According to r2SCAN+U, BiFeO4 [No. 13] has a heat of formation of -1.28 eV per atom.

At the r²SCAN level, the Rh4GeB (001) surface [No. 62] shows an adsorption energy of intact H2O (r²SCAN) of -0.63 eV.

According to r2SCAN+rVV10, the V2W2O11 (001) surface [No. 2] has a depth of the conduction band minimum below the vacuum level in semilocal DFT of 6.46 eV and a semi-local DFT ionization potential (IP) of 8.42 eV.

According to r²SCAN, K2ZnB2O5 [C2/c] has a magnetic moment per atom of 0.00 Bohr magnetons per atom.

According to r²SCAN, barium platinate [No. 185] has a magnetic moment per atom of 0.00 Bohr magnetons per atom.

According to r²SCAN, Fe4ZnC2 [No. 62] (remark: the magnetic order is undecided) has a maximum atomic magnetic moment μ_max of 2.23 μB, a μ0M of 0.00 T, an absolute spin polarisation at the Fermi level of 0.00 % and a min(E_non-FM) − EFM of -19 meV per magnetic atom.

At the r²SCAN level, Ti6Rh4Au3 [I4/mmm] shows a volume per atom of 15.7 Å³/atom.

According to HSE, InAl3N4 [No. 121] has a calculated energy band gap of 3.77 eV.

At the r2SCAN+rVV10 level, the (12-31) surface of B3S3Cl3 [P63/m] shows a surface energy γ of 0.11 J/m^2.

At the HSE level, HoSbO4 [P-1] (remark: 4f levels left out) shows a calculated direct gap Eg^dir of 4.43 eV and a calculated band gap with SOC of 4.35 eV.

At the r2SCAN+rVV10 level, RbCuTe [No. 129] shows a volume per atom of 28.7 Å³/atom.

When Sr2CdTeO6 (P21/c) is measured, the band gap is 3.8 eV (powder, diffuse reflectance). At the HSE level, Sr2CdTeO6 [P21/c] shows a calculated direct gap Eg^dir of 3.58 eV and a calculated band gap with SOC of 3.53 eV.